Simulation summary

At the DFT (PBE) level, TaCrN2 (space group No. 187) shows a mean atomic volume of 9.7 A^3/atom.
At the optB88-vdW level, Cu2SeTe (space group P-6m2) shows a DOS near EF (about ±0.2 eV) of 0.577 states/eV per atom and an average electron speed at the Fermi level of 6.253 10⁵ m/s.
According to PBE+D3(BJ), HfVS4 (space group P-3m1) (-1% biaxial strain in the (0001) plane) has a magnetic moment per atom of 0.17 Bohr magnetons per atom.
According to DFT (PBE), In4AsN3 (space group No. 215) has a mean atomic volume of 18.9 A^3/atom.
In experiments on unstrained CaTiO3 (Pnma), the band gap is 3.24 eV (powder, diffuse reflectance). At the GLLB-SC level, CaTiO3 (calcium titanate) (space group No. 221) (fixed SrTiO3 cell) shows a theoretical bandgap of 3.93 eV.
According to vdW-DF-cx, NbW5IrPt (space group No. 25) has a DOS near EF (about ±0.2 eV) of 1.043 states/eV per atom.
According to DFT (PBE), CdZrCSe (space group No. 156) has a frequency of the lowest Γ-point optical mode (negative values denote imaginary frequencies) of 72.89 cm⁻¹.
At the revPBE level, a sheet of GeI2 (germanium diiodide) shows an ionization potential of 6.03 eV.
According to HSE06@PBE, Cs2RbInF6 (space group No. 225) has a theoretical bandgap of 7.35 eV.
At the HSE06@PBE level, Cs4CdPb3Br12 (space group No. 229) shows a theoretical bandgap of 2.18 eV.
Experiment gives unstrained PbS (Fm-3m) a hole mass of 0.1 m_e. According to PW91, galena (lead sulfide) (space group No. 225) (uniaxial [001] strain of +2.4%, laterally clamped) has a harmonic average of the effective mass of holes over crystal directions of 0.149 m0.
According to MACE-MPA-0 (machine-learned potential), CsCdI2Br (space group No. 69) has a mean atomic volume of 41.4 A^3/atom.
According to DFT (PBEsol), Ti12Cd2TlSn (space group No. 187) has a ρ_calc of 6.708 g/cm^3, a mean nearest-neighbour distance of 2.876 Å, a unit-cell edge length a of 5.814 Å, a c of 9.490 Å and a ⟨d⟩ from the Cd site to its 12 NNs of 2.915 Å.
At the DFT (PBE) level, SmCo2Sn4 (space group No. 63) shows a mean atomic volume of 20.8 A^3/atom.
According to MEAM (force field), Fe4CoNi3 (space group No. 139) (uniaxial [001] strain of +3%, laterally clamped) has a total energy per atom referenced to zero strain of 9.022 meV/atom and a uniaxial stress σ (positive in tension) of 8.176 GPa.
According to GFN1-xTB (tight binding), Ge2Si5 (space group No. 74) has a mean atomic volume of 22.5 A^3/atom.